MoCoNiSi6 (I4mm) / MACE-MPA-0 (machine-learned potential) / volume per atom: 14 Å^3/atom
ordered NiGe$_{0.25}$Si$_{0.75}$ (Pm), under uniaxial strain of +0.8% in the [001] direction / PBE / volume per atom: 13 Å^3/atom
WO$_{3}$ (Pm$\bar{3}$m), +1% (001) biaxial strain / PET-OMat-S (machine-learned potential) / E$_{strain}$: 5.371 meV per atom / average of the two in-plane principal stresses (tension taken as positive): 5.857 GPa
zinc-blende ScN (F-43m) / MACE-MPA-0 (machine-learned potential) / volume per atom: 15 Å^3/atom; vs expt.: ScN (Fm-3m): volume = 11.39 Å³/atom (diffraction)
In2GaAlP4 (P-4m2), +1% biaxial strain in the (001) plane / PBEsol / average electron effective mass: 0.12 m_0
Sb$_{2}$TlP$_{3}$ (P$\bar{6}$m2) / PBEsol / formation energy per atom: 0.3 eV/atom
PtMn (P4/mmm), +1% biaxial strain in the (110) plane, other dimensions held / PBEsol (remark: not the ground state) / mean distance to the closest neighbouring atom: 2.695 angstrom / minimum first-shell coordination distance d$_{min}$ of Mn: 2.695 angstrom / longest Mn–neighbour distance in the first coordination sphere: 2.879 angstrom
InB$_{6}$Sb$_{7}$ (R3m) / PET-OMat-S (machine-learned potential) / formation energy per atom: 0.4 eV/atom
BiScO$_{3}$ (P3m1) / GW (G0W0@LDA) / theoretical bandgap energy: 2.3 eV
Bi$_{2}$Te$_{3}$, free-standing 2D crystal / PBEsol / lowest q = 0 optical phonon frequency ν$_{opt}$ (minus sign if imaginary): 38.94 cm-1
MnMoN$_{2}$ (P$\bar{6}$m2), +2% (11$\bar{2}$0) biaxial strain, out-of-plane dimension fixed / HSEsol / net magnetic moment μ: 0.0 μ_B/atom
NaLaZr$_{2}$O$_{6}$ (Imm2) / SevenNet-0 (machine-learned potential) (remark: without LO-TO splitting) / highest-frequency Γ mode without LO–TO splitting: 748 cm-1
ScSb3Se4Te2 (R3m), +1% uniaxial strain along [0001] / LDA (remark: doubtful: the gap is so narrow that the bands may be inverted) / hole eff. mass (directional harmonic avg.): 0.113 m_0
WMo$_{3}$S$_{6}$Se$_{2}$ (Cm) / GFN1-xTB (tight binding) (remark: doubtful: it relaxed to a cell whose proportions differ from the given one's by over 8%) / bulk modulus: 53 GPa
Ru$_{4}$Pb$_{3}$Si (R3) / SCAN / volume per atom: 17 Å^3/atom
TaVC$_{2}$ (P4/mmm) / PBEsol / elastic tensor component C$_{13}$: 122.2 GPa / elastic tensor component C$_{33}$: 732.1 GPa / elastic tensor component C$_{44}$: 185.7 GPa / ν (Hill average): 0.220 / longitudinal wave velocity of the polycrystalline aggregate: 7.699 km s⁻¹ / transverse elastic wave velocity in the polycrystal: 4.613 km s⁻¹
Ag2PbSnS4 (C2/m), +1.6% uniaxial strain along [100] / PBEsol / electronic density of states near the Fermi level (within about 0.2 eV): 0.217 states/eV per atom / E$_{strain}$: 0.925 meV per atom / σ (uniaxial, tension positive): 0.956 GPa
Fe2Pt (R32) / optB86b-vdW / net magnetic moment μ: 1.9 μ_B/atom
PbBr$_{2}$, free-standing 2D crystal / LDA / EA: 4.5 eV
Cs$_{2}$Ge$_{2}$Br$_{3}$I$_{3}$ (Cm), -3.6% (001) biaxial strain / GW (G0W0@PBE) / theoretical bandgap energy: 0.2 eV
L12 MnPt$_{3}$ / PBEsol / electronic density of states near the Fermi level (within about 0.2 eV): 0.801 states/eV per atom / average v$_{F}$: 3.953 10⁵ m/s / spin polarisation in the vicinity of the Fermi level: 28.94 % / Voigt–Reuss–Hill shear modulus: 104.4 GPa / E$_{VRH}$: 275.0 GPa / elastic tensor component C$_{11}$: 350.5 GPa
ScInN2 (R-3m), +2% biaxial strain in the (0001) plane / MACE-MPA-0 (machine-learned potential) / E$_{strain}$: 11.71 meV per atom / average of the two in-plane principal stresses (tension taken as positive): 7.329 GPa
CaAl2HfO6 (P4/mmm) / PBEsol / lowest q = 0 optical phonon frequency ν$_{opt}$ (minus sign if imaginary): -214.6 cm-1
ScZrGa$_{2}$ (Pmmm), +1% (001) biaxial strain / MACE-MPA-0 (machine-learned potential) / volume per atom: 19 Å^3/atom